DFT results

- Ni<sub>2</sub>SiO<sub>4</sub> (dinickel orthosilicate) (Fd-3m), -1.5% biaxial strain in the (111) plane: PBEsol largest atomic spin magnetic moment 1.581 μB, strain energy 4.398 meV per atom, mean biaxial stress (tension positive) -5.142 GPa [experiment: unstrained Ni2SiO4 (Pnma): ordered moment 2.03 μB (for Ni, 2 K, neutron powder diffraction)]
- Ag<sub>2</sub>Bi<sub>2</sub>O<sub>2</sub>SSe (P4mm): rVV10 softest optical mode frequency at q = 0 (negative if unstable) 11.62 cm-1
- Zn<sub>2</sub>InN (P6<sub>3</sub>/mmc), on the lattice of Mg2InN: HSE12s DOS near E<sub>F</sub> (about ±0.2 eV) 0.247 states/eV per atom
- TiMo6Ga (Amm2): PET-OMat-S (machine-learned potential) Voigt–Reuss–Hill shear modulus 76.75 GPa, Young's modulus (Voigt–Reuss–Hill average) 204.2 GPa, Poisson's ratio (Hill) 0.330, longitudinal sound velocity v<sub>l</sub> (polycrystalline) 5.750 km/s, speed of sound (shear waves, polycrystal) 2.896 km/s, Debye temperature from elastic constants 385.9 K
- CdHg<sub>5</sub>S<sub>2</sub>Te<sub>4</sub> (P3m1): MACE-MPA-0 (machine-learned potential) (remark: without LO-TO splitting) top zone-centre optical mode 243 cm-1
- PdPtNi<sub>2</sub>Te<sub>8</sub> (C2/m): rVV10 volume per atom 25.2 Å^3/atom
- ZrPtO<sub>4</sub> (I4<sub>1</sub>md): r2SCAN softest optical mode frequency at q = 0 (negative if unstable) 92.55 cm-1
- CuAg2C3N3S3 (Cm), +3.6% biaxial strain in the (001) plane, other dimensions held: BEEF-vdW strain energy 6.288 meV per atom, mean biaxial stress (tension positive) 1.280 GPa
- Pt<sub>2</sub>AuZn<sub>3</sub> (P4/mmm), at 4.5 GPa: HSE06 DOS near E<sub>F</sub> (about ±0.2 eV) 0.196 states/eV per atom
- TaNbMn<sub>2</sub> (P4/mmm): PET-OMat-S (machine-learned potential) K<sub>0</sub> 220 GPa
- HfReSe2Te2 (P-6m2): BEEF-vdW (remark: without LO-TO splitting) top zone-centre optical mode 242 cm-1
- SrZrP<sub>2</sub>O<sub>8</sub> (C2/m), on the lattice of SrZrAs2O8: r2SCAN+D3(BJ)-ATM calculated bandgap 4.45 eV